First-principles data

With HSE06 hybrid DFT, we obtain for NiK2Sb2 (Cmcm, #63) a computed Eg of 1.11 eV. With HSE06+D3, we obtain for Pb2TeSe (R-3m, #166) a computed Eg of 0.80 eV. Measurements on PbSe0.5Te0.5 (alloy, Fm-3m) find a band gap of 0.3 eV (300 K, optical gap). Calculations on VCdAgO4 (Cc, #9) with r2SCAN meta-GGA yield a computed Eg of 2.37 eV. Calculations on Cs2C2 (Immm) with r²SCAN+rVV10 yield a computed Eg of 2.99 eV. With r²SCAN+rVV10, we obtain for rock-salt silver monochloride (Fm-3m, #225) a computed Eg of 1.42 eV. As measured, it has a band gap of 3.2 eV (indirect). Calculations on Ge2P (F-43m) with r2SCAN meta-GGA yield a computed Eg of 0.00 eV. Calculations on TaHf3N5 (Cm, #8) with r2SCAN meta-GGA yield a computed Eg of 0.00 eV. Calculations on SnIn2Ca (P4/mmm, #123) with DFT (PBEsol) yield a computed Eg of 0.00 eV.